Calculated properties

DFT-LDA predicts that ordered Cd0.6Mg0.4S in R3m, #160 has a cell volume per atom of 23.6 Å3/atom. GGA-PBEsol gives B1 MgTe ((111) in-plane biaxial strain of +3%) a cell volume per atom of 26.8 Å3/atom. In the lab, unstrained MgTe (P63mc) shows a volume of 32.42 Å³/atom (diffraction). rVV10 gives MgZnAsI in R-3m, #166 a formation energy from the elements of -0.69 eV per atom. GGA-PBEsol gives TaTiGe2Si2 in C2, #5 (lattice fixed to that of ZrTiGe2Si2) a λe-ph of 0.366 and an electronic mean free path at T = 300 K of 10.24 nm. HSE gives CaTiSnO5 in C2/c, #15 a calculated energy gap of 3.87 eV. r²SCAN predicts that CsKSe in P4/nmm has a formation energy from the elements of -1.30 eV per atom. r²SCAN gives InAlBAs3 in Pmn21 a D_calc of 4.950 g cm⁻³, an average nearest-neighbor distance of 2.279 Å, a lattice parameter a of 3.877 Å, a unit-cell parameter b of 11.87 Å, a lattice parameter c of 5.500 Å and an As-site bond distance averaged over the first neighbor shell of 2.327 Å. GGA-PBEsol gives BeMg3Te4 in Cm, #8 (-1.5% strain along the [010] axis, no transverse cell relaxation) (remark: without LO-TO splitting) a highest optical phonon frequency at Γ of 443 cm-1. GGA-PBEsol gives RbNbO3 in R3m, #160 a highest Γ-point phonon frequency of the simulation cell of 836.6 cm-1. optB88-vdW predicts that Sc2Zr3N4 in P-3m1, #164 (remark: doubtful) has a DOS within ~0.2 eV of EF of 0.395 states/eV per atom. SG4 predicts that LaGaZn in C2/m, #12 (lattice fixed to that of LaGaAl) has a DOS within ~0.2 eV of EF of 0.708 states/eV per atom. SevenNet-0 (machine-learned potential) gives InSc2AlSb4 in R3m, #160 a cell volume per atom of 34.4 Å3/atom.